First-principles data

Within DFT-r2SCAN, PdTa$_{4}$S$_{8}$ (P6$_{3}$/mmc) is found to have a shear modulus μ of 44.8 GPa, a Young's modulus of elasticity of 113 GPa and a universal anisotropy index A^U of 2.0.
In the lab, Cs3Sb2Br9 (P-3m1) shows a volume of 37.80 Å³/atom (diffraction). Within revTPSS, caesium antimony bromide (P$\bar{3}$m1) is found to have a volume of 39.8 Å³ per atom.
Cs$_{2}$RbMnH$_{6}$ (I4/mmm) was studied in DFT-r2SCAN, where its volume equals 19.1 Å³ per atom.
In the lab, MgTiO3 (R-3) shows a band gap of 3.7 eV (298 K). geikielite (MgTiO3) (R-3) (on the r2SCAN structure) was studied in G0W0 from HSE06, where its computed minimum direct band gap equals 6.16 eV.